DFT results

Task: estimate the r²SCAN+SOC result for CsZnGaBr4 in P2_1/m.
Answer: r2SCAN band gap with spin-orbit coupling 3.49 eV

Q: What does r²SCAN+SOC give for C22H30O6S2 in P-1?
A: The r2SCAN band gap with spin-orbit coupling is 2.01 eV.

Task: estimate the r²SCAN+SOC result for BeGa2S4 in I-42m.
Answer: r2SCAN band gap with spin-orbit coupling 2.77 eV

Task: estimate the r²SCAN+SOC result for CaBO2(OH) in P21.
Answer: r2SCAN band gap with spin-orbit coupling 5.23 eV

Task: estimate the r²SCAN+SOC result for Cs2TlMg2Br7 in I4/mmm.
Answer: r2SCAN band gap with spin-orbit coupling 4.04 eV

Task: estimate the r²SCAN+SOC result for NH4CsBr2 in I4_1/amd.
Answer: r2SCAN band gap with spin-orbit coupling 4.43 eV

Q: What does r²SCAN+SOC give for BaWN3 in P2?
A: The r2SCAN band gap with spin-orbit coupling is 1.21 eV.

Task: estimate the r²SCAN+SOC result for Ra2H2S in P-3m1.
Answer: r2SCAN band gap with spin-orbit coupling 2.63 eV

Task: estimate the r²SCAN+SOC result for KLiZnCl4 in P2_1/m.
Answer: r2SCAN band gap with spin-orbit coupling 5.15 eV

Task: estimate the r²SCAN+SOC result for USe2O7 in P-1.
Answer: r2SCAN band gap with spin-orbit coupling 2.22 eV

Q: What does r²SCAN+SOC give for C2H5IN6PbS in P21/c?
A: The r2SCAN band gap with spin-orbit coupling is 2.94 eV.

Q: What does r²SCAN+SOC give for C6H4KN3O3S in P2_12_12_1?
A: The r2SCAN band gap with spin-orbit coupling is 3.55 eV.

Q: What does r²SCAN+SOC give for Cu2HfTe2Se in C2/m?
A: The r2SCAN band gap with spin-orbit coupling is 0.06 eV.

In experiments on NaYS2 (R-3m), the band gap is 4.01 eV (doped, band edge in photoluminescence excitation).
Task: estimate the r²SCAN+SOC result for sodium yttrium sulfide (NaYS2) in R-3m.
Answer: r2SCAN band gap with spin-orbit coupling 2.67 eV

Task: estimate the r²SCAN+SOC result for K(NH3)2Br in C2/c.
Answer: r2SCAN band gap with spin-orbit coupling 4.58 eV

Q: What does r²SCAN+SOC give for Cs3Ge2Br3Cl4 in Imm2?
A: The r2SCAN band gap with spin-orbit coupling is 1.35 eV.

Task: estimate the r²SCAN+SOC result for Na2SrZnSb2 in Pmc21.
Answer: r2SCAN band gap with spin-orbit coupling 0.29 eV

Task: estimate the r²SCAN+SOC result for AuSiAs in C2.
Answer: r2SCAN band gap with spin-orbit coupling 0.58 eV

Task: estimate the r²SCAN+SOC result for RbTl2MgF5 in Immm.
Answer: r2SCAN band gap with spin-orbit coupling 3.86 eV

Q: What does r²SCAN+SOC give for C12H10Cl2NNaO5 in P-1?
A: The r2SCAN band gap with spin-orbit coupling is 1.41 eV.

Task: estimate the r²SCAN+SOC result for C12H14B2F8N2 in P2_1/c.
Answer: r2SCAN band gap with spin-orbit coupling 3.30 eV

Q: What does r²SCAN+SOC give for SrAu2SnSe4 in I222?
A: The r2SCAN band gap with spin-orbit coupling is 0.91 eV.

Q: What does r²SCAN+SOC give for C12H21F2NO3S in P2_1?
A: The r2SCAN band gap with spin-orbit coupling is 4.54 eV.

Q: What does r²SCAN+SOC give for Cs2Hg2I4Br2·H2O in Pc?
A: The r2SCAN band gap with spin-orbit coupling is 2.03 eV.

Q: What does r²SCAN+SOC give for SrCa2BiP in P4/mmm?
A: The r2SCAN band gap with spin-orbit coupling is 0.00 eV.

As measured, La3GaOS5 (Pnma) has a band gap of 2.3 eV (diffuse reflectance).
Q: What does r²SCAN+SOC give for La3GaOS5 in Pnma?
A: The r2SCAN band gap with spin-orbit coupling is 1.50 eV.

Q: What does r²SCAN+SOC give for Ba3InBi3 in Cmce?
A: The r2SCAN band gap with spin-orbit coupling is 0.00 eV.

Q: What does r²SCAN+SOC give for C19H17ClO2 in P-1?
A: The r2SCAN band gap with spin-orbit coupling is 2.99 eV.

Task: estimate the r²SCAN+SOC result for RaThN2 in P6_3/mmc.
Answer: r2SCAN band gap with spin-orbit coupling 0.64 eV

Q: What does r²SCAN+SOC give for LaBr2F in P63/mmc?
A: The r2SCAN band gap with spin-orbit coupling is 3.95 eV.

Q: What does r²SCAN+SOC give for C26H26N2S4 in P1?
A: The r2SCAN band gap with spin-orbit coupling is 1.34 eV.

Q: What does r²SCAN+SOC give for Ti2Ni2AlSb in I-42d?
A: The r2SCAN band gap with spin-orbit coupling is 0.69 eV.